First-principles data

## Na3SbS4 (R3c)
PBE results
volume: 24.1 A^3/atom
measured: Na3SbS4 (P-421c): volume = 23.39 Å³/atom (diffraction)

## Ba<sub>2</sub>SiTe<sub>4</sub> (P2<sub>1</sub>/m)
PBE results
magnetic moment: 0.00 μB per atom